GdMgNi4 (space group F-43m) by r²SCAN => E_form -0.31 eV atom⁻¹
Ag3Co(CN)6 (space group P-31m) by r²SCAN => cell volume per atom 17.8 Å³ per atom
intermetallic Gd2Ni (space group I4/mcm) by r²SCAN => magnetic moment per atom 5.24 μB/atom
Ga7Sb5Te3 (space group R3m) by HSE => calculated smallest direct band-gap energy E_g,dir 0.90 eV
LiTaWO6 (space group Cmm2) by r²SCAN => cell volume per atom 11.5 Å³ per atom
intermetallic BaPt (space group P63/mmc) by r2SCAN+rVV10 => bulk modulus K 58 GPa
scandium nickel boride Sc2Ni3B6 (space group Cmmm) by GGA-PBE => bulk modulus K 201 GPa
strontium lanthanum iron oxide SrLaFeO3 (space group R-3m) by r2SCAN+U => cell volume per atom 17.8 Å³ per atom
barium strontium bromide Ba2SrBr6 (space group P-3) by r2SCAN+rVV10 => E_form -2.51 eV atom⁻¹
Bi2Ge7Te10 (space group R3m) by HSE => calculated smallest direct band-gap energy E_g,dir 0.19 eV
lithium strontium nitride Li11Sr2N5 (space group Cmmm) by r²SCAN => E_form -0.47 eV atom⁻¹
chromium fluoride Cr5F13 (space group P21/m) by r2SCAN+U => E_form -2.90 eV atom⁻¹
strontium thorium ruthenium oxide Sr4ThRu3O12 (space group P21/c) by r²SCAN => magnetic moment per atom 0.30 μB/atom
cubic RbNiF3 (space group Pm-3m) by r²SCAN => E_form -2.61 eV atom⁻¹
intermetallic PtAl3 (space group Pnma) by r²SCAN => E_form -0.70 eV atom⁻¹
potassium tungsten technetium oxide K2WTcO6 (space group R-3m) by r²SCAN => theoretical density 6.23 g/cm^3, energy relative to competing phases 13 meV/atom, cohesive energy of the solid 5.44 eV atom⁻¹
intermetallic Y3CoIr2Sn3 (space group P-62m) by r²SCAN => bulk modulus K 120 GPa
GeSb4Se4 (space group P-3m1) by HSE06 with spin-orbit coupling => calculated band-gap energy 0.20 eV
magnesium beryllium nitride MgBe2N2 (space group P-3m1) by GGA-PBE => magnetic moment per atom 0.00 μB/atom
NaSiO2(OH) (space group P1) by r2SCAN+rVV10 => energy relative to competing phases 15 meV/atom
intermetallic YNi (space group Pm-3m), (210) face, NM calculation by r²SCAN => surface energy per unit area 1.40 J/m2
CsFe(CN)3 (space group R3m) by r²SCAN => cell volume per atom 15.6 Å³ per atom
nickel zirconium telluride Ni5Zr3Te6 (space group P1) by r2SCAN+rVV10 => magnetic moment per atom 0.00 μB/atom
Li5Sn (space group Immm) by GGA-PBEsol => theoretical density 2.47 g/cm^3, electronic density of states at the Fermi level N(E_F) 0.36 per eV per atom
LiHB2O4 (space group P21) by HSE => calculated smallest direct band-gap energy E_g,dir 9.03 eV
intermetallic VCo3Ni (space group Cm) by r²SCAN => calculated band-gap energy 0.00 eV
rubidium silver bismuth bromide Rb2AgBiBr6 (space group Fm-3m) by HSE => E_form -1.19 eV atom⁻¹
radium uranium zirconium oxide Ra2UZrO6 (space group Fm-3m) by r2SCAN+U => bulk modulus K 142 GPa
Mn2Ni2P2O (space group I4/mmm) by r2SCAN+rVV10 => magnetic moment per atom 0.00 μB/atom
Ba2SrHf2SnO9 (space group P-3m1) by r2SCAN, harmonic => r2SCAN frequency of the lowest optical mode at Γ (negative values denote imaginary frequencies) -23 cm⁻¹, largest vibrational wavenumber at the Brillouin-zone centre (r2SCAN, LO shift omitted) 819 cm⁻¹, minimum r2SCAN phonon frequency at cell-doubling zone-boundary points (negative if imaginary) -86 cm⁻¹, r2SCAN most negative phonon frequency (0 if no imaginary modes) -86 cm⁻¹, r²SCAN maximum phonon frequency ω_max 822 cm⁻¹
radium manganese chloride Ra2MnCl6 (space group Fm-3m) by r2SCAN+U => cell volume per atom 27.0 Å³ per atom
manganese oxide Mn3O4 (space group C2/c) by r2SCAN+U => maximum magnetic moment on an individual atom 4.06 μ_B, magnetisation μ_0M 0.00 T [measured: Mn3O4 (I41/amd): ordered moment 4.2 μB (give or take 0.1, for Mn²⁺ on the tetrahedral site, the largest, at 10 K, by neutron diffraction, on a powder of the natural mineral); Mn3O4 (body-centred tetragonal, I41/amd): saturation magnetisation 0.274 T (0 K)]